hybrid DFT (HSE06) predicts that the (0001) surface of Fe (R-3m) (13.5 Å film) has a calculated band gap of 0.00 eV. In experiments on bulk Fe (Im-3m), the band gap is 0 eV (a metal, no gap).
SOGGA predicts that the (100) surface of Pt2CuAl (I4/mmm) (9.9 Å film) has a calculated band gap of 0.00 eV.
MVS predicts that a two-dimensional crystal of monoclinic NaTaOCl$_4$ (C2/m) (1L) has a calculated band gap of 3.72 eV.
DFT-PBEsol predicts that cubic nickel zinc carbide Ni$_6$Zn$_2$C (111) (Fm$\bar{3}$m) (16.6 Å thick) has a calculated band gap of 0.00 eV.
N12-SX gives tetragonal lanthanum iridium platinum silicide LaIrPtSi$_2$ (100) (P4/nmm) (4.2 Å thick) a calculated band gap of 0.00 eV.
HSE12 gives a sheet of AuHS (Aem2) (1 layer) a calculated band gap of 3.15 eV.
r2SCAN+D3(BJ)-ATM+SOC predicts that trigonal Ta-Mo compound TaMo$_5$ (P$\bar{3}$m1) has a calculated band gap of 0.00 eV.
hybrid DFT (HSE06) gives cubic Hf-Nb-Mn compound HfNbMn$_2$ (110) (Fm$\bar{3}$m) (4.3 Å thick) a calculated band gap of 0.00 eV.
B1WC predicts that wolframite-type ScTaO$_4$ has a calculated band gap of 5.56 eV.
r2SCAN+D3(BJ) predicts that tetragonal ZnCN$_2$ (110) (I$\bar{4}$2d) (9.3 Å thick) has a calculated band gap of 3.61 eV. In experiments on bulk ZnCN2 (I-42d), the band gap is 4.32 eV (indirect gap).
hybrid DFT (HSE06) predicts that rhombohedral cesium zinc arsenide Cs$_4$ZnAs$_2$ (11$\bar{2}$0) (R$\bar{3}$m) (9.2 Å thick) has a calculated band gap of 0.78 eV.
hybrid DFT (HSE06) predicts that orthorhombic ordered Mg$_{0.5}$Cd$_{0.5}$S (010) (Pmmn) (15.9 Å thick) has a calculated band gap of 2.30 eV.
HSEsol gives trigonal InAl$_3$N$_2$P$_2$ (11$\bar{2}$0) (P3m1) (8.8 Å thick) a calculated band gap of 1.12 eV.
DFT-PBEsol predicts that cubic Ti-Au-Al compound TiAu$_2$Al (Fm$\bar{3}$m) has a calculated band gap of 0.00 eV.
hybrid DFT (HSE06) gives trigonal Mg-Sc-Ir-Ga compound MgScIr$_2$Ga$_2$ (11$\bar{2}$0) (P$\bar{3}$m1) (8.7 Å thick) a calculated band gap of 0.00 eV.
hybrid DFT (HSE06) gives rhombohedral CsAcSSe (R3m) a calculated band gap of 3.56 eV.
hybrid DFT (HSE06) gives monoclinic Rb$_2$In$_2$As$_2$O (010) (C2/m) (8.6 Å thick) a calculated band gap of 1.42 eV.
HISS+SOC gives a (100) thin film of lanthanum platinum gold silicide LaPtAuSi$_2$ (≈11-Å-thick layer with the outermost Au substituted by Zn, indices in the ordered crystal's lattice basis) a calculated band gap of 0.00 eV.
r2SCAN+D3(BJ) predicts that aragonite CaCO$_3$ has a calculated band gap of 4.89 eV.
OFR2 predicts that Ba3Sr (P-6m2) has a calculated band gap of 0.00 eV.
DD-RSH-CAM gives monoclinic magnesium beryllium zinc telluride MgBeZn$_2$Te$_4$ (Pm) a calculated band gap of 2.97 eV.
DFT (LDA) predicts that a two-dimensional crystal of monoclinic Sb$_2$SeTe$_2$ (P2$_1$/m) (2L) has a calculated band gap of 0.44 eV. In experiments on bulk Sb2SeTe2 (alloy, R-3m), the band gap is 0.24 eV (300 K, infrared transmission).
hybrid DFT (HSE06) predicts that hexagonal La-Ru-Sn compound La$_6$RuSn$_2$ (P$\bar{6}$2m) has a calculated band gap of 0.00 eV.
DFT-PBEsol gives the (100) surface of WCo3 (I4/mmm) (8.9 Å film) a calculated band gap of 0.00 eV.
hybrid DFT (HSE06) gives the (11-20) surface of Ga3B2NP4 (R3m) (5.2 Å film) a calculated band gap of 0.55 eV.
DFT (r2SCAN) predicts that the (100) surface of SrScHfPt2 (I-4m2) (9.1 Å film) has a calculated band gap of 0.00 eV.
r2SCAN+D3(BJ)-ATM+SOC predicts that monoclinic tungsten phosphide W$_2$P$_3$ (001) (C2/m) (7.6 Å thick) has a calculated band gap of 0.00 eV.
HSEsol gives orthorhombic magnesium nickel oxide MgNiO$_3$ (100) (Pnma) (5.1 Å thick) a calculated band gap of 1.50 eV.
DFT-PBEsol predicts that the (11-20) surface of Zr2ZnN (R-3m) (6.5 Å film) has a calculated band gap of 0.00 eV.
DFT (LDA) predicts that a two-dimensional crystal of monoclinic copper ruthenium bromide CuRuBr$_6$ (C2/m) (1L) has a calculated band gap of 0.00 eV.
HSEsol gives tetragonal Nb-Rh-Co compound Nb$_2$RhCo$_2$ (100) (P4/mbm) (13.5 Å thick) a calculated band gap of 0.00 eV.
hybrid DFT (HSE06) gives cubic Ni-Al compound NiAl$_2$ (Fm$\bar{3}$m) a calculated band gap of 0.00 eV.